Simulation summary

Crystal, Space group, Functional, Remark, Result, experiment
vacancy-ordered double perovskite PtCs2I6, -, GGA-PBE, -, volume 45.3 Å³/atom, volume 38.59 Å³/atom (diffraction)
Pb2MnHfSi2, C2/m, SCAN, doubtful: it includes the strain energy of another functional's geometry, formation energy 0.18 eV/atom, -